Computed values

crystal; symmetry; case; functional; remark; result; experiment
YBiCl₆; P4/mmm; -; r²SCAN; -; volume 37.9 Å³/atom; -
Ru3Ir; Imm2; (100) surface, 4.0 Å film; GGA-PBEsol; -; surface energy 3.61 J/m2; -
InGaS2; Pmn21; (100) surface, 5.7 Å film; LAK; -; electron affinity 4.91 eV; -
AlGaMgO₄; R3m; germanium atom occupying an aluminum lattice site (Ge_Al), 1 in 4; HSE; doubtful; "net spin moment of the cell 0.500 μB; largest spin moment on one atom 0.161 μB"; -
SiGe₃O₈; C2; -; GGA-PBEsol; -; bulk modulus 18 GPa; -
O2-lithium cobalt oxide; -; -; GGA-PBEsol; -; volume 8.0 Å³/atom; LiCoO2 (R-3m): volume 8.06 Å³/atom (diffraction)
HfSnO4; Cmmm; Bi substituting for Sn, under +3% of biaxial strain in the (001) plane ({001} on the underlying tetragonal axes), 1 in 4; GGA-PBEsol; -; "lattice constant a 6.977 Å; lattice constant b 7.029 Å; lattice constant c 3.191 Å; mean distance from the doped site to its 6 nearest neighbours 2.229 Å; change in volume per atom 1.653 %"; -
CoCuAl; F4̄3m; (110) surface plane, 5.9 Å film; GGA-PBEsol; doubtful; magnetic moment 0.26 μB/atom; -
KLi₄NbO₅; P1̄; -; vdW-DF2; -; calculated band gap 3.97 eV; -
Bi (bismuth); -; (0001) surface slab, about 8 Å thick; GGA-PBE; doubtful; work function 4.15 eV; -
tetragonal calcium tungstate; -; (001) surface plane, 8.6 Å film; GGA-PBEsol; -; ionization potential 7.46 eV; -
GeSi₃O₈; P4̄; arsenic atom occupying an oxygen lattice site (As_O) (next to 2 Si), 1 in 16; DFT-LDA; -; "net spin moment of the cell 1 μB; largest spin moment on one atom 0.323 μB"; -